Compound, Space group, System, Functional, Remark, Result, lab value
cubic AuCuInTi, #216, -, r²SCAN, -, V/N 16.6 A^3/atom, -
monoclinic Hf₂S₂Se₄Zr, #12, -, GLLB-SC, -, mh* (harmonic average over directions) 0.332 m₀, -
monoclinic Hf₂PdSi₂, #12, -, HSE, -, average DOS within approximately ±0.2 eV of the Fermi level 0.301 states/eV per atom, -
monoclinic Ba₂MgSr₈ (110), #12, film thickness 18.2 Å, HSE, -, WF 2.38 eV, -
Li2HfCl6, R-3, "sheet, 3 layers", r2SCAN+D3(BJ)-ATM, -, cleavage energy Ecl 0.17 J/m², -
tetragonal germanium phosphide, -, -, DFT-LDA, -, theoretical Eg 0.00 eV, GeP (C2/m): band gap = 0.9 eV
monoclinic As₂Ga₃In₃N₄, #8, "neutral V_{In} (next to 1 As and 3 N), supercell of 36 atoms", HSE, -, average DOS within approximately ±0.4 eV of the Fermi level 0.061 states/eV per atom, -
trigonal SSeTe₂W₂, #156, "neutral V_{Se}, supercell size: 24 atoms, reference: pure elements", HSE, doubtful: it includes the strain energy of another functional's geometry, ΔEf 3.44 eV, -
rhombohedral Be₂MgS₅Zn₂ (112̄0), #160, film thickness 3.7 Å, r²SCAN, -, surface energy σ 0.36 J/m², -
hexagonal PdSnU (101̄0), #194, film thickness 8.5 Å, PBEsol+D3(BJ), -, net magnetic moment μ 0.90 μ_B/atom, -
hexagonal BiK₂Na, #194, -, r²SCAN, -, lattice parameter along the a axis 5.718 angstrom; c lattice constant 11.18 angstrom, -
monoclinic CKNSe (010), #14, film thickness 7.5 Å, HSE12, -, theoretical minimum direct band gap 4.982 eV, -
tetragonal PtSc₂Sn (110), #123, film thickness 4.6 Å, r²SCAN, -, average DOS within approximately ±0.2 eV of the Fermi level 0.760 states/eV per atom, -
monoclinic Al₂As₄Ba₂Sr (010), #12, film thickness 8.3 Å, HSE12s, -, theoretical Eg 0.44 eV, -
CdPb3S4, Pm-3m, -, r2SCAN+rVV10, -, crystal density 7.216 g/cc; mean nearest-neighbor separation 2.916 angstrom; lattice parameter along the a axis 5.833 angstrom; mean separation ⟨d⟩ between lead and its 6 closest neighbors 2.916 angstrom; mean separation ⟨d⟩ between cadmium and its 6 closest neighbors 2.916 angstrom, -
As2O3, C2, "Ge substituting for As, 1 in 12", SevenNet-l3i5 (machine-learned potential), doubtful: it includes the strain energy of another functional's geometry, ΔE_sub 0.17 eV, -